Calculated properties

α-Zn₃P₂ (P4₂/nmc), (001) biaxial strain, ε = +1.6% by PBE → volume per atom 19.2 Å³/atom; vs measured: unstrained Zn3P2 (P42/nmc): volume 18.59 Å³/atom (diffraction)
WCS (C2/m) by PBE → volume per atom 12.0 Å³/atom